Calculations on the (10$\bar{1}$0) face of HfZr$_{2}$N$_{3}$ (space group P$\bar{3}$m1) (5.5 Å film) with DFT (LDA) yield a work function φ of 3.58 eV. With DFT-PBEsol, we obtain for the (001) surface of B20 NiSi (space group P213) (6.8 Å film) a work function φ of 4.68 eV. When NiSi (Pnma) is measured, the work function is 4.84 eV. Calculations on the (100) surface of NbAs (space group I41md) (8.6 Å film) with DFT-HSE06 yield a work function φ of 4.82 eV. With DFT-PBE, we obtain for the (110) surface of TaNb3 (space group Fm-3m) (9.4 Å film) a work function φ of 4.58 eV. Calculations on the (1 0 0) face of TiWTe$_{8}$ (space group P422) (12.9 Å film) with DFT-PBEsol yield a work function φ of 4.76 eV. Calculations on a sheet of 1T-TaSe$_{2}$ (1 layer) with PBE+D3(BJ) yield a work function φ of 4.64 eV. Experimentally, TaSe2 (P63/mmc) has a work function of 5.5 eV (film, 4 layers, in-situ ultraviolet photoemission). Calculations on a (111) film of Fe (about 8 Å thick, with Mn for the outermost Fe) with DFT-PBE yield a work function φ of 3.65 eV. With DFT (LDA), we obtain for the (1 1 1) face of L12 Fe$_{3}$Ga (space group Pm$\bar{3}$m) (4.2 Å film) (remark: doubtful) a work function φ of 5.20 eV. Calculations on a sheet of 1T-TiSe$_{2}$ (space group P$\bar{3}$m1) (2 layers) with optB86b-vdW yield a work function φ of 5.50 eV. Calculations on the (1 1 0) face of CoNiAl$_{2}$ (space group P4/mmm) (6.0 Å film) with DFT (LDA) yield a work function φ of 4.90 eV. Calculations on a sheet of HfZrSn$_{2}$Te$_{8}$ with DFT-r2SCAN yield a work function φ of 5.32 eV. Calculations on a (110) film of MgTiAgTl (about 10 Å thick, with Pb for the outermost Tl) with DFT-r2SCAN (remark: doubtful) yield a work function φ of 4.04 eV. With AM05, we obtain for the (0 0 1) face of ordered W$_{0.5}$Mo$_{0.5}$ (space group P2$_{1}$/m) (5.2 Å film) a work function φ of 3.70 eV. With PW91, we obtain for the (110) surface of MnCoNi2B2 (space group Fmm2) (7.2 Å film) a work function φ of 4.25 eV. Calculations on a sheet of MoTe2 (space group P21/m) (1 layer) with r²SCAN+D3(BJ) yield a work function φ of 4.66 eV. In the lab, MoTe2 (1T' (monoclinic), P21/m) shows a work function of 4.5 eV (film, UPS). Calculations on a neutral Te antisite on the Cd site (Te$_{Cd}$) in a sheet of PbCdTe$_{2}$ (36-atom cell) with PBE+D3(BJ) (remark: doubtful) yield a work function φ of 2.34 eV. With rev-vdW-DF2, we obtain for the (110) surface of NbC (space group F-43m) (3.4 Å film) a work function φ of 4.50 eV. In experiments on NbC (Fm-3m), the work function is 4.02 eV (298 K). Calculations on the (110) surface of fluorite-type CoSi2 (space group Fm-3m) (7.5 Å film) with DFT-PBEsol yield a work function φ of 5.03 eV. As measured, CoSi2 (Fm-3m) has a work function of 4.55 eV (polycrystal). Calculations on a sheet of WSeTe (space group P6$_{3}$mc) (4 layers) with r²SCAN+D3(BJ) (remark: doubtful) yield a work function φ of 5.48 eV. With DFT (LDA), we obtain for the (1 1 1) face of L12 ScAl$_{3}$ (7.1 Å film) a work function φ of 4.42 eV. With rev-vdW-DF2, we obtain for a sheet of Ge$_{2}$Sb$_{4}$Se$_{3}$Te$_{5}$ (space group Cm) (2 layers) (remark: doubtful) a work function φ of 5.92 eV. Calculations on the (100) surface of WGeSi (space group Ibam) (8.0 Å film) with DFT (LDA) yield a work function φ of 4.69 eV. With DFT-PBE, we obtain for the (0001) surface of Na3As-type Rb3As (space group P63/mmc) (21.8 Å film) (remark: doubtful) a work function φ of 1.98 eV. Calculations on the (11-20) surface of Ni2Ge (space group P63/mmc) (6.0 Å film) with DFT-PBEsol yield a work function φ of 4.90 eV. Calculations on a (100) film of MoO$_{2}$ (about 9 Å thick, with Se for the outermost O) with DFT-PBEsol yield a work function φ of 4.94 eV. With WC, we obtain for the (0 1 0) face of CoPd$_{2}$Ni$_{3}$ (space group Amm2) (5.6 Å film) a work function φ of 4.64 eV. Calculations on a (100) film of MgSn (about 11 Å thick (on the ordered crystal's own axes), with Ca for the outermost Mg) with PBE+SOC yield a work function φ of 2.10 eV. Calculations on the (1 1 0) face of NbCo$_{2}$Al (space group P4/mmm) (5.9 Å film) with DFT-PBE yield a work function φ of 4.29 eV. Calculations on the (0 0 1) face of rock-salt ZrC (14.0 Å film) with DFT-PBEsol yield a work function φ of 4.12 eV. In experiments on ZrC (Fm-3m), the work function is 3.8 eV. Calculations on the (0 0 1) face of C54 TiSi$_{2}$ (12.8 Å film) with PW91 yield a work function φ of 3.69 eV. Measurements on TiSi2 (Fddd) find a work function of 3.95 eV. With r²SCAN+rVV10, we obtain for the (11$\bar{2}$0) face of FePdSi$_{4}$ (space group R$\bar{3}$m) (7.5 Å film) a work function φ of 4.88 eV. Calculations on the (010) surface of PtGe2 (space group Pnnm) (12.6 Å film) with rSCAN yield a work function φ of 4.74 eV.